First-principles data

GW (G₀W₀@r2SCAN) run on pyrite-type O2Sn finished: computed min. direct gap = 2.91 eV, QP weight at the VBM = 0.76, quasiparticle renormalization factor Z at the CBM = 0.83, computed fundamental gap including spin–orbit effects = 2.81 eV, computed smallest direct gap including spin–orbit coupling (SOC) = 2.91 eV [experiment: O2Sn (P42/mnm): band gap = 3.6 eV (bulk); O2Sn (rutile, P42/mnm): band gap = 3.5 eV]
HSE06 run on tetragonal lithium gadolinium holmium fluoride Li2GdHoF8 (space group I-4) (remark: 4f levels left out) finished: computed min. direct gap = 10.13 eV
HSE06 run on CaUO3 (space group Pmma) finished: computed min. direct gap = 2.30 eV
HSE06 run on monoclinic lead oxide PbO2 (space group P21/m) finished: computed min. direct gap = 2.36 eV, computed fundamental gap including spin–orbit effects = 2.34 eV [experiment: PbO2 (β, P42/mnm): optical gap = 1.7 eV]
HSE06 run on rhombohedral ordered Sr2NBr0.5Cl0.5 (space group R-3m) finished: computed min. direct gap = 2.93 eV, computed fundamental gap including spin–orbit effects = 2.91 eV
GW (G₀W₀@r2SCAN) run on tetragonal cesium yttrium fluoride Cs3YF6 (space group I4/mmm) finished: computed min. direct gap = 9.41 eV, QP weight at the VBM = 0.80, quasiparticle renormalization factor Z at the CBM = 0.90, computed fundamental gap including spin–orbit effects = 9.34 eV, computed smallest direct gap including spin–orbit coupling (SOC) = 9.38 eV
HSE06 run on tetragonal ordered Cs0.5Rb0.5TlCl4 (space group I-4) finished: computed min. direct gap = 3.86 eV, computed fundamental gap including spin–orbit effects = 3.84 eV, computed smallest direct gap including spin–orbit coupling (SOC) = 3.84 eV
HSE06 run on monoclinic strontium gallium bromide SrGa2Br8 (space group C2/m) finished: computed min. direct gap = 4.30 eV, computed fundamental gap including spin–orbit effects = 4.17 eV, computed smallest direct gap including spin–orbit coupling (SOC) = 4.17 eV
HSE06 run on triclinic C10H10N2O (space group P-1) finished: computed min. direct gap = 3.71 eV, computed fundamental gap including spin–orbit effects = 3.69 eV
HSE06 run on trigonal barium magnesium copper phosphide Ba3Mg2Cu2P4 (space group P-3m1) finished: computed min. direct gap = 1.30 eV, computed fundamental gap including spin–orbit effects = 0.70 eV
GW (G₀W₀@r2SCAN) run on α-MnSe finished: computed min. direct gap = 2.88 eV, computed fundamental gap including spin–orbit effects = 2.33 eV, QP weight at the VBM = 0.76, quasiparticle renormalization factor Z at the CBM = 0.77 [experiment: band gap = 2.5 eV (NaCl type); MnSe (F-43m): band gap = 3.4 eV (film)]
HSE06 run on orthorhombic B2CeFO4 (space group Pbca) finished: computed min. direct gap = 4.66 eV
HSE06 run on orthorhombic barium copper oxide BaCuO2 (space group Cmcm) finished: computed min. direct gap = 3.24 eV
HSE06 run on orthorhombic lithium strontium indium germanide LiSr2InGe2 (space group Pnma) finished: computed min. direct gap = 0.07 eV, computed fundamental gap including spin–orbit effects = 0.00 eV
HSE06 run on monoclinic copper chromium fluoride CuCrF5 (space group C2/m) finished: computed min. direct gap = 4.26 eV
HSE06 run on BaNiO3-type BaS3Ti finished: computed min. direct gap = 0.14 eV, computed fundamental gap including spin–orbit effects = 0.14 eV, computed smallest direct gap including spin–orbit coupling (SOC) = 0.14 eV [experiment: band gap = 0.27 eV (lowest infrared absorption edge)]
HSE06 run on triclinic Ga2MnS3Se (space group P1) finished: computed min. direct gap = 3.25 eV
r2SCAN+rVV10 run on rhombohedral rubidium bismuth selenide RbBiSe2 (space group R-3m) finished: computed min. direct gap = 1.79 eV, computed fundamental gap including spin–orbit effects = 0.92 eV
r2SCAN run on rhombohedral Ba2Li2O6Te (space group R-3m) finished: computed min. direct gap = 3.59 eV, computed fundamental gap including spin–orbit effects = 3.60 eV
HSE06 run on Ca2PtInO6 (space group P21/c) finished: computed min. direct gap = 0.70 eV
HSE06 run on trigonal Cs3EuO6Sb2 (space group P-3m1) finished: computed min. direct gap = 2.46 eV
HSE06 run on tetragonal copper oxide CuO (space group P42/mmc) finished: computed min. direct gap = 3.09 eV
HSE06 run on CsRb2KCl4 (space group P2/m) finished: computed min. direct gap = 6.25 eV, computed fundamental gap including spin–orbit effects = 6.20 eV
HSE06 run on C14H10CoN6O4 (space group Cc) finished: computed min. direct gap = 4.09 eV
HSE06 run on orthorhombic FeSSe (space group Pmn21) finished: computed min. direct gap = 2.48 eV, computed fundamental gap including spin–orbit effects = 1.75 eV
r2SCAN run on hexagonal lanthanum zinc aluminum oxide LaZnAl11O19 (space group P63mc) finished: computed min. direct gap = 4.95 eV
HSE06 run on orthorhombic cesium silver plutonium selenide CsAgPuSe3 (space group Cmcm) finished: computed min. direct gap = 1.18 eV
HSE06 run on rhombohedral barium hafnium oxide Ba4HfO6 (space group R-3c) finished: computed min. direct gap = 4.51 eV, computed fundamental gap including spin–orbit effects = 4.50 eV, computed smallest direct gap including spin–orbit coupling (SOC) = 4.50 eV
r2SCAN run on trigonal CaLiO4P (space group P31c) finished: computed min. direct gap = 5.79 eV
HSE06 run on triclinic Rb2Co(H2P2O7)2·2H2O (space group P-1) finished: computed min. direct gap = 5.15 eV
HSE06 run on triclinic B2CoLi3O6 (space group P-1) finished: computed min. direct gap = 3.08 eV
GW (G₀W₀@r2SCAN) run on NiAs-type BaO finished: computed min. direct gap = 4.22 eV, QP weight at the VBM = 0.75, quasiparticle renormalization factor Z at the CBM = 0.84, computed fundamental gap including spin–orbit effects = 4.13 eV, computed smallest direct gap including spin–orbit coupling (SOC) = 4.19 eV [experiment: BaO (NaCl type, Fm-3m): smallest direct gap = 3.98 eV (single crystal, 2 K, direct gap at X point); BaO (rocksalt, Fm-3m): band gap = 4.0 eV]